Calculated properties

Na$_3$BrI$_2$(110) surface [I4/mmm], 6.3 Å film | WC | calculated lowest direct bandgap: 3.983 eV
KLaSSe [R3m], (11-20) surface, 6.5 Å film | r2SCAN+SOC | calculated lowest direct bandgap: 2.108 eV
TiZrTe$_3$(010) surface [P2$_1$/m], 7.6 Å film | DFT-HSE06 | calculated lowest direct bandgap: 0.529 eV
beta-NaFeO2-type SnMgN$_2$(100) surface, 8.9 Å film | DFT-r2SCAN | calculated lowest direct bandgap: 0.569 eV [experiment: bulk SnMgN2 (alloy, Fm-3m): band gap = 2.3 eV]
PtSSe [C2/m], isolated sheet, 2 layers | DFT-r2SCAN | calculated lowest direct bandgap: 1.379 eV
CsC [Pnma] | DFT (LDA) | calculated lowest direct bandgap: 3.063 eV
AgP$_3$O$_8$(110) surface [C2/m], 4.1 Å film | DFT-r2SCAN | calculated lowest direct bandgap: 3.768 eV
TiSn3S8 [P2/m], sheet, 2 layers | HSE06+D3 | calculated lowest direct bandgap: 1.846 eV